TiNH (F4̄3m), constrained to the ZrNH lattice; B1WC (remark: without LO-TO splitting); highest-frequency Γ mode without LO–TO splitting 861 cm^-1
AgIn3Sb2Te2 (P-4m2); optB88-vdW (remark: without LO-TO splitting); highest-frequency Γ mode without LO–TO splitting 173 cm^-1
ZrHf₂SSe₅ (Cm), -1% isotropic strain within the (001) plane; HSE06+D3 (remark: without LO-TO splitting); highest-frequency Γ mode without LO–TO splitting 305 cm^-1
ZrZnK₂S₄ (P2/m); Hartree-Fock (remark: without LO-TO splitting); highest-frequency Γ mode without LO–TO splitting 340 cm^-1
WBaAs₃ (C2/m), at p = 1.5 GPa; PET-OMAD-S (machine-learned potential) (remark: without LO-TO splitting); highest-frequency Γ mode without LO–TO splitting 288 cm^-1
WTiMo2Te8 (Pmm2), at 0.5 GPa; rVV10 (remark: without LO-TO splitting); highest-frequency Γ mode without LO–TO splitting 267 cm^-1
Pd₃Co (P4/mmm), +2% (001) biaxial strain, out-of-plane dimension fixed; SOGGA (remark: without LO-TO splitting); highest-frequency Γ mode without LO–TO splitting 237 cm^-1
Pd₂Cl₅F₃ (Cm), -2.4% isotropic strain within the (001) plane; r2SCAN (remark: without LO-TO splitting); highest-frequency Γ mode without LO–TO splitting 626 cm^-1
ZrZn₂O₄ (C2/m); MACE-MPA-0 (machine-learned potential) (remark: without LO-TO splitting); highest-frequency Γ mode without LO–TO splitting 675 cm^-1
Cd₂ZnSTe₂ (C222); PBEsol (remark: without LO-TO splitting); highest-frequency Γ mode without LO–TO splitting 247 cm^-1
BiSO (I4/mmm); PET-OMAD-S (machine-learned potential) (remark: without LO-TO splitting); highest-frequency Γ mode without LO–TO splitting 514 cm^-1
In₃Sc₂YTe₆ (C2/m); PBEsol (remark: without LO-TO splitting); highest-frequency Γ mode without LO–TO splitting 225 cm^-1
Sn₂Au₂Ba (I4/mmm), shear strain of +4.5% between the [110] and [001] directions; MACE-MPA-0 (machine-learned potential) (remark: without LO-TO splitting); highest-frequency Γ mode without LO–TO splitting 118 cm^-1
Sn8SSe3Te4 (R-3m); PBEsol (remark: without LO-TO splitting); highest-frequency Γ mode without LO–TO splitting 150 cm^-1
InBr₂ (C2/m); HSE06+D3 (remark: without LO-TO splitting); highest-frequency Γ mode without LO–TO splitting 247 cm^-1
CaCuO2 (P4/mmm), +2% uniaxial strain along [100], other dimensions held; PBEsol (remark: without LO-TO splitting); highest-frequency Γ mode without LO–TO splitting 594 cm^-1; vs measured: CaCuO2 (infinite-layer, P4/mmm): highest zone-centre phonon 573 cm⁻¹ (film, 300 K, infrared reflectivity)
Ru₄GeSi (P4/mmm); HSE06 (remark: without LO-TO splitting); highest-frequency Γ mode without LO–TO splitting 395 cm^-1
Zn₂Cu₄Y (I4/mmm); HSE06 (remark: without LO-TO splitting); highest-frequency Γ mode without LO–TO splitting 257 cm^-1
TlNiCoMn (F4̄3m); r2SCAN (remark: without LO-TO splitting); highest-frequency Γ mode without LO–TO splitting 222 cm^-1
wurtz-stannite Cu₂MgSiS₄, -3.6% isotropic strain within the (010) plane; PBEsol (remark: without LO-TO splitting); highest-frequency Γ mode without LO–TO splitting 532 cm^-1
GeS2 (Fdd2), +1.6% uniaxial strain along [010], other dimensions held; PET-OMAD-S (machine-learned potential) (remark: without LO-TO splitting); highest-frequency Γ mode without LO–TO splitting 422 cm^-1
NbTaCN (P3̄m1); PET-MAD-S 1.6 (machine-learned potential) (remark: without LO-TO splitting); highest-frequency Γ mode without LO–TO splitting 578 cm^-1
ZnAgNO₄ (I4̄); PBEsol (remark: without LO-TO splitting); highest-frequency Γ mode without LO–TO splitting 867 cm^-1
thortveitite-type In₂Si₂O₇, uniaxial ε_[001] = +2%, ε⊥ = 0; r2SCAN (remark: without LO-TO splitting); highest-frequency Γ mode without LO–TO splitting 1134 cm^-1; vs measured: unstrained In2Si2O7 (C2/m): highest zone-centre phonon 1175 cm⁻¹ (infrared spectroscopy)
ZrGe (Cmcm), -3% isotropic strain within the (001) plane; PET-OMAD-S (machine-learned potential) (remark: without LO-TO splitting); highest-frequency Γ mode without LO–TO splitting 275 cm^-1
VCrC (P3m1); r2SCAN (remark: doubtful: the cells may be in different spin or electronic states, so their differences needn't come from the stated change; without LO-TO splitting); highest-frequency Γ mode without LO–TO splitting 697 cm^-1
Ge₇C (Amm2); GFN1-xTB (tight binding) (remark: without LO-TO splitting); highest-frequency Γ mode without LO–TO splitting 378 cm^-1
Ba2GaSbO6 (Fm-3m); LDA (remark: without LO-TO splitting); highest-frequency Γ mode without LO–TO splitting 749 cm^-1
chalcopyrite CdGeAs₂ (I4̄2d); r2SCAN (remark: without LO-TO splitting); highest-frequency Γ mode without LO–TO splitting 262 cm^-1; vs measured: highest zone-centre phonon 274 cm⁻¹ (at room temperature, by Raman scattering, on a slice of an ingot)
ZnCeLaCa (I4/mmm); PBEsol (remark: without LO-TO splitting); highest-frequency Γ mode without LO–TO splitting 160 cm^-1
AlGaIn₃Sb₅ (R3m), shear strain of +4.5% between the [0001] and [11̄00] directions; PBEsol (remark: without LO-TO splitting); highest-frequency Γ mode without LO–TO splitting 308 cm^-1
AlZn₂SrSi (I4mm); PBEsol (remark: without LO-TO splitting); highest-frequency Γ mode without LO–TO splitting 377 cm^-1